Crystal  Space group  System  Functional  Remark  Result  lab value
Mg5HgO6  C2/m  -  DFT-r2SCAN  -  ⟨dNN⟩ (Mg site, 6-fold coordination) 2.148 Å  -
Ge2HfO8Sn  Cmm2  -  DFT-r2SCAN  -  volume per atom 10.8 Å³ per atom  -
HfNi4Pt  F-43m  -  SevenNet-l3i5 (machine-learned potential)  -  enthalpy of formation -0.52 eV atom⁻¹  -
InMoO4F  C2/m  at 6 GPa  HSE06+BSE  -  ground-state direct-exciton binding energy 1.615 eV; photon energy of the first optically allowed exciton resonance 4.123 eV; n(589 nm) with excitonic effects 1.951  -
GeSc3Se2  Immm  -  DFT-HSE06  -  minimum optical phonon frequency ω_min at the Γ point (imaginary modes negative) 108.4 cm⁻¹  -
CaS2Sc  P6_3/mmc  on the lattice of CaYS2  DFT-PBEsol  -  ρph(300 K) in the ab plane 41.10 micro-ohm cm; c-axis electron-phonon resistivity at room temperature 40.18 micro-ohm cm; electron-phonon mass enhancement parameter λ 0.388; electronic mean free path at room temperature 4.657 nm  -
LaMoN3  Ama2  -  SCAN+rVV10  -  volume per atom 16.1 Å³ per atom  -
OScY3  Pm-3m  -  WC  without LO-TO splitting  highest phonon wavenumber at q = 0 (without LO–TO splitting) 327 cm⁻¹  -
H4La4S2SeTe  C2/m  -  DFT-HSE06  -  bulk modulus B 75 GPa  -
Cs2S4SrZn2  C2/m  -  SevenNet-l3i5 (machine-learned potential)  -  Voigt–Reuss–Hill shear modulus 12.92 GPa; polycrystalline Young's modulus (Hill) 32.57 GPa; Poisson's ratio from the Hill-averaged bulk and shear moduli 0.260; longitudinal sound velocity vl (polycrystalline) 3.220 km s⁻¹; transverse elastic wave velocity in the polycrystal 1.834 km s⁻¹; Debye temperature ΘD from the average sound velocity 196.6 K  -
CaAgAl4Ge2  R-3m  -  DFT-r2SCAN  -  density of states N(E) averaged over approximately EF ± 0.2 eV 0.162 states/eV per atom  -
Al2As2BiGa  Cm  -  DFT-PBEsol  -  volume per atom 25.5 Å³ per atom  -
In5AlP6  R3  -  DFT-PBEsol  -  volume per atom 24.4 Å³ per atom  -
K2S4SnTh  P2/m  -  HLE17  doubtful  hole effective mass (harmonic mean over directions) 0.911 m0  -
Cs2GeHgSe4  I-42m  -2.4% uniaxial strain along [110]  r²SCAN+rVV10+SOC  -  volume per atom 31.6 Å³ per atom  -
MgZn3O4  P-4m2  -  DFT-PBEsol  without LO-TO splitting  highest phonon wavenumber at q = 0 (without LO–TO splitting) 595 cm⁻¹  -
CsLiTeCl6  P312  -  DFT-PBEsol  -  volume per atom 32.5 Å³ per atom  -
Co2FeRuSc2Zr2  I4mm  +1.2% biaxial strain in the (001) plane  DFT-r2SCAN  -  a 4.546 Å; c-axis lattice parameter 12.48 Å; crystallographic density Dx 7.048 g/cm³; nearest-neighbor distance averaged over all atoms 2.740 Å; shortest Sc nearest-neighbour distance 2.765 Å; longest Sc bond length in the first coordination shell 3.214 Å  -
HgTe  P42/mnm  -  SevenNet-0 (machine-learned potential)  without LO-TO splitting  highest phonon wavenumber at q = 0 (without LO–TO splitting) 127 cm⁻¹  HgTe (zinc blende, F-43m): highest zone-centre phonon 116 cm⁻¹ (film, 1.5 K, resonant Raman scattering)
CdRuTi3Zn  I4/mmm  -  DFT-PBEsol  -  crystallographic density Dx 7.432 g/cm³; nearest-neighbor distance averaged over all atoms 2.706 Å; a 4.348 Å; c-axis lattice parameter 19.97 Å; mean nearest-neighbour (NN) distance of zinc for a coordination number of 8 2.796 Å; mean nearest-neighbour (NN) distance of cadmium for a coordination number of 8 2.796 Å  -
Al9MoNb2  Fmmm  -  DFT-HSE06  doubtful: the cell and its end members may not have kept one structure  mixing enthalpy with respect to I4/mmm NbAl3 and I4/mmm MoAl3 -7.118 meV/atom  -
ε-CoSi  -  -  DFT-r2SCAN  without LO-TO splitting  highest phonon wavenumber at q = 0 (without LO–TO splitting) 446 cm⁻¹  highest zone-centre phonon 423.4 cm⁻¹ (B20 cubic, single crystal, 40 K, inelastic neutron scattering)
BMg3N3  P4/mmm  -1% uniaxial strain along [001]  DFT-r2SCAN  -  volume per atom 10.5 Å³ per atom  unstrained BMg3N3 (P63/mmc): volume 12.46 Å³/atom (diffraction)
Ba2CoCu2Ir3  Pm  -  SevenNet-l3i5 (machine-learned potential)  -  bulk modulus B 82 GPa  -